DFT results

| formula | symmetry | system | functional | remark | result | observed |
|---|---|---|---|---|---|---|
| Nb6V7 | R-3m, No. 166 | - | PBEsol | - | atomic volume 15.3 Å3/atom | - |
| RuCo4Ni5 | P3m1, No. 156 | - | AM05 | - | average DOS within approximately ±0.2 eV of the Fermi level 1.317 states/eV per atom; spin polarization near the Fermi level -59.39 %; largest atomic spin magnetic moment 1.685 μ_B | - |
| Li2RuBr6 | R-3 | - | optPBE-vdW | - | largest atomic spin magnetic moment 1.358 μ_B | - |
| Ti4ZrC2Se | P-6m2, No. 187 | - | v2-sregTM | - | average DOS within approximately ±0.2 eV of the Fermi level 0.405 states/eV per atom | - |
| Ti3Nb3Ge4 | Amm2, No. 38 | biaxial ε_∥ = +2%, (001) plane | BEEF-vdW | - | calculated E_gap 0.00 eV | - |
| NbV2P | Cmcm, No. 63 | biaxial ε_∥ = -1%, (001) plane | PBEsol | - | average DOS within approximately ±0.2 eV of the Fermi level 0.606 states/eV per atom; elastic strain energy 3.396 meV per atom; direction-averaged in-plane stress σ_ip (positive for tension) -3.983 GPa | - |
| CuZnAs | P63mc, No. 186 | biaxial ε_∥ = -4.5%, (11-20) plane | SevenNet-0 (machine-learned potential) | - | atomic volume 17.3 Å3/atom | - |
| ordered BaHf0.5Zr0.5Sb2 | P2/m, No. 10 | - | PET-MAD-S 1.6 (machine-learned potential) | without LO-TO splitting | top zone-centre optical mode 167 cm-1 | - |
| TiCu3Al2 | P63/mmc, No. 194 | - | PBEsol | - | bulk modulus K 139 GPa | - |
| Fe3Pt | Pm-3n, No. 223 | ↑↑↓ spin order | LDA | - | net magnetic moment μ 0.77 μB per atom | Fe0.75Pt0.25 (Pm-3m): saturation moment per atom 2.15 μB |
| Cs3Au2I | C2/c, No. 15 | - | r2SCAN | doubtful | harmonic mean of the directional hole effective masses 1.409 m₀ | - |
| C10H8Br2Fe | P21, No. 4 | at 3 gigapascals | HSE12s | - | calculated E_gap 5.47 eV | - |
| Lu3Bi3Al2N | Fmm2 | on the lattice of Lu3Sc3Al2N | HSE06 | - | calculated E_gap 0.00 eV | - |
| CuSi | F-43m, No. 216 | - | SCAN | doubtful: it includes the strain energy of another functional's geometry | heat of formation 0.70 eV per atom | - |
| Ag6CdGa | P4/mmm | on the lattice of Ag6ZnGa | HSE06 | - | calculated E_gap 0.00 eV | - |
| TiCr2MnO8 | Cm | - | HSE06 | - | calculated E_gap 1.53 eV | - |
| RuH3 | Pm-3m, No. 221 | cell parameters taken from FeH3 | MACE-MPA-0 (machine-learned potential) | - | bulk modulus K 528 GPa | - |
| Y2CuAgSe4 | Pm, No. 6 | - | r2SCAN | - | harmonic mean of the directional hole effective masses 0.559 m₀ | - |
| Sc2Au | I4/mmm, No. 139 | - | PET-OMat-S (machine-learned potential) | - | bulk modulus K 70 GPa | - |
| Ta5Sb | P-62m, No. 189 | - | WC | doubtful: it includes the strain energy of another functional's geometry | structural energy difference relative to the P2/m form 220.9 meV per atom | - |
| D019 Fe3Ga | P63/mmc | spins parallel | r2SCAN | - | net magnetic moment μ 1.84 μB per atom | - |
| Fe2Pt5Ni3 | C2/m | - | EAM (force field) | - | bulk modulus K 212 GPa | - |
| ordered Sn0.5Si6.5Pb | P-42m, No. 111 | - | SG4 | - | atomic volume 22.5 Å3/atom | - |
| ordered AgCNTe0.75S0.25 | Pm, No. 6 | biaxial ε_∥ = +3%, (001) plane | PBEsol | - | maximum first-shell bond length around silver 2.181 Å; strain along the (001) plane normal 0.545 % | - |
| ordered Ga1.5Al0.5NSb | Pm, No. 6 | - | PET-OMat-S (machine-learned potential) | - | heat of formation -0.12 eV per atom | - |
| Na2HfF6 (sodium hexafluorohafnate) | P-31m, No. 162 | - | LDA+U | - | calculated E_gap 7.16 eV | - |
| YNiAu4 | F-43m, No. 216 | - | LDA | - | heat of formation -0.24 eV per atom | - |
| CaLu2O4 | Fd-3m | - | MN15 | - | calculated minimum direct band gap 6.423 eV | - |
| YV4Cu3O12 | Im-3, No. 204 | - | r2SCAN | - | bulk modulus K 240 GPa | - |
| CsCaP | P4/nmm, No. 129 | - | mBEEF | doubtful | harmonic mean of the directional hole effective masses 1.563 m₀ | - |
| NiAg3Cu4 | P2/m, No. 10 | - | PBEsol | - | atomic volume 13.2 Å3/atom | - |
| C16H4F10N4 | P-1, No. 2 | - | HSE06+D3(BJ) | doubtful | harmonic mean of the directional hole effective masses 4.742 m₀ | - |